Simulation summary

| Compound | Symmetry | Method | Result | expt. |
|---|---|---|---|---|
| Nowotny–Juza lithium zinc phosphide | - | r2SCANh | calculated energy gap 2.03 eV | band gap = 2.04 eV (optical measurement at room temperature) |
| tetragonal sodium hydroxide | I4$_{1}$md, No. 109 | DFT (r2SCAN) | density 2.35 g/cc; energy relative to competing phases 53 meV/atom; E$_{coh}$ 3.47 eV per atom | NaOH (Cmcm): density = 2.03 g/cm³, cohesive energy = 999.75 kJ/mol, or 3.4539 eV per atom (enthalpy of atomisation at 298.15 K) |